Q: What does AM05 give for rock-salt ZnTe (Fm-3m) (remark: without LO-TO splitting)?
A: The highest zone-center phonon frequency is 88 cm⁻¹.
As measured, ZnTe (F-43m) has a highest zone-centre phonon of 176.8 cm⁻¹ (inelastic neutron scattering at room temperature).

Q: What does MACE-MPA-0+D3(BJ) (machine-learned potential) give for Bi1 S3 Sb1 (No. 160) (remark: without LO-TO splitting)?
A: The highest zone-center phonon frequency is 277 cm⁻¹.

Q: What does MACE-MPA-0 (machine-learned potential) give for Ge1 N2 Sr1 (No. 129) (remark: without LO-TO splitting)?
A: The highest zone-center phonon frequency is 669 cm⁻¹.

Task: estimate the DFT (PBE) result for β-tin Si (I41/amd) (-1.2% uniaxial strain along [110]) (remark: without LO-TO splitting).
Answer: highest zone-center phonon frequency 344 cm⁻¹
Measurements on unstrained Si (diamond cubic, Fd-3m) find a highest zone-centre phonon of 520 cm⁻¹ (single crystal, micro-Raman).

Q: What does SevenNet-l3i5 (machine-learned potential) give for hexagonal close-packed zinc (biaxial ε$_∥$ = +1.5%, (11$\bar{2}$0) plane) (remark: without LO-TO splitting)?
A: The highest zone-center phonon frequency is 124 cm⁻¹.
When unstrained Zn (hcp, P63/mmc) is measured, the highest zone-centre phonon is 4.57 THz (80 K, Γ3+ mode).

Task: estimate the PET-MAD-S 1.6 (machine-learned potential) result for CuInSe$_2$ (copper indium diselenide) (No. 156) (remark: without LO-TO splitting).
Answer: highest zone-center phonon frequency 235 cm⁻¹
In the lab, CuInSe2 (I-42d) shows a highest zone-centre phonon of 212 cm⁻¹ (unpolarised far-infrared reflectivity).

Q: What does PET-OMat-S (machine-learned potential) give for ordered Sn$_{0.1}$Si$_{0.4}$Ge$_{0.5}$ (No. 82) (remark: without LO-TO splitting)?
A: The highest zone-center phonon frequency is 387 cm⁻¹.

Q: What does PBE+D3(BJ) give for 2H-WSSe (+4.5% [1$\bar{1}$00]/[11$\bar{2}$0] shear strain) (remark: without LO-TO splitting)?
A: The highest zone-center phonon frequency is 417 cm⁻¹.
In the lab, WSSe (Janus 2H-type monolayer, P3m1) shows a highest zone-centre phonon of 420 cm⁻¹ (monolayer, 298 K, Raman).

Task: estimate the DFT (LDA) result for wurtzite indium antimonide (+3% biaxial strain in (11$\bar{2}$0), no Poisson relaxation) (remark: without LO-TO splitting).
Answer: highest zone-center phonon frequency 170 cm⁻¹
As measured, unstrained InSb (zinc blende, F-43m) has a highest zone-centre phonon of 180 cm⁻¹ (Raman spectroscopy).

Task: estimate the DFT (PBEsol) result for rutile titanium dioxide (No. 136) (biaxial ε$_∥$ = +1%, (001) plane) (remark: without LO-TO splitting).
Answer: highest zone-center phonon frequency 777 cm⁻¹
In the lab, unstrained TiO2 (rutile, P42/mnm) shows a highest zone-centre phonon of 826 cm⁻¹ (B2g, highest Raman-active mode).

Task: estimate the SevenNet-l3i5 (machine-learned potential) result for Ag1 Au2 Sn1 (No. 160) (remark: without LO-TO splitting).
Answer: highest zone-center phonon frequency 121 cm⁻¹

Q: What does DFT (PBE) give for Ni1 Pd1 Sn8 (No. 21) (remark: without LO-TO splitting)?
A: The highest zone-center phonon frequency is 175 cm⁻¹.

Q: What does PET-MAD-S 1.6 (machine-learned potential) give for CsTlClF2 (Imm2) (remark: without LO-TO splitting)?
A: The highest zone-center phonon frequency is 401 cm⁻¹.

Q: What does DFT (PBE) give for AgAl3 (P4/mmm) (-1% biaxial strain in the (001) plane) (remark: without LO-TO splitting)?
A: The highest zone-center phonon frequency is 294 cm⁻¹.

Task: estimate the PET-MAD-S 1.6 (machine-learned potential) result for Hf1 N7 V2 Zr4 (No. 8) (remark: without LO-TO splitting).
Answer: highest zone-center phonon frequency 567 cm⁻¹

Task: estimate the PBE+D3(BJ) result for Al3 As3 B1 Sb1 (No. 46) (remark: without LO-TO splitting).
Answer: highest zone-center phonon frequency 529 cm⁻¹